Computed values

Q: What does HSE06 give for LiVO3·H2O in P21/m?
A: The theoretical bandgap energy is 4.3 eV.

Q: What does HSE06 give for TiMg6O8 in P4332?
A: The theoretical bandgap energy is 5.3 eV.

Task: estimate the HSE06 result for Cu7Se4 in I41/amd.
Answer: theoretical bandgap energy 0.0 eV

Q: What does r2SCANh give for Ga16La8O35Se in C2?
A: The theoretical bandgap energy is 3.9 eV.

Q: What does HSE06 give for Ga3BN4 in Cc?
A: The theoretical bandgap energy is 3.6 eV.

Q: What does r2SCAN give for ZnMg15S16 in Im-3m?
A: The theoretical bandgap energy is 2.7 eV.

Task: estimate the HSE06 result for Gd2O3 in P63mc.
Answer: theoretical bandgap energy 5.3 eV
Experiment gives Gd2O3 (Ia-3) a band gap of 5.4 eV (at an unstated temperature).

Task: estimate the HSE06 result for W2Cu2O7 in P-1.
Answer: theoretical bandgap energy 2.4 eV